Simulation summary

HfSnTe4 (I-4) (under biaxial strain of +2.4% in the (001) plane) was studied in optB88-vdW, where its hole effective mass mh* harmonically averaged over directions equals 0.533 mₑ.
HfO8SiSn2 (Cmm2) was studied in SevenNet-0 (machine-learned potential), where its bulk modulus B equals 202 GPa.
Within PBE+D3, ordered Al0.5Ga0.5As (P4/mmm) is found to have a volume per atom of 18.8 Å^3/atom.
Within r2SCAN, ordered Sn0.25Ge0.125Si0.625 (Cm) is found to have an E_f of 0.13 eV/atom.
ZrSiN2O (P21) was studied in r2SCAN0, where its computed Eg^dir equals 5.610 eV.
Experiment gives Ta0.5Hf0.5C (alloy, rock salt, Fm-3m) a density of 13.6 g/cm³ (X-ray diffraction). Within r2SCAN, C2HfTa (Pm) is found to have a unit-cell edge length a of 5.563 angstrom, a cell parameter along the b axis of 3.213 angstrom, a cell parameter along the c axis of 7.872 angstrom, a ρ_calc of 13.58 g/cc, a mean NN distance of 2.256 angstrom and a conventional-cell β of 90.09 degrees.
In the lab, unstrained CoSi (P213) shows a bulk modulus of 207 GPa. Within CHGNet 0.3.0 (machine-learned potential), CsCl-type CoSi (Pm-3m) (on the lattice of CoAl) is found to have a bulk modulus B of 136 GPa.
Experimentally, GaP (F-43m) has a formation enthalpy of -101 kJ/mol. GaP (P-6m2) was studied in PBEsol, where its E_f equals 0.08 eV/atom.